ordered HgS0.25Se0.25Te0.5 (space group P-42m) by GGA-PBEsol => cell volume per atom 30.7 A^3/atom
rhombohedral CsBe$_{2}$BO$_{3}$F$_{2}$ (space group R32) by PET-OMAD-S (machine-learned potential) => cell volume per atom 13.5 A^3/atom; vs experimental value: volume = 13.58 Å³/atom (293 K, diffraction)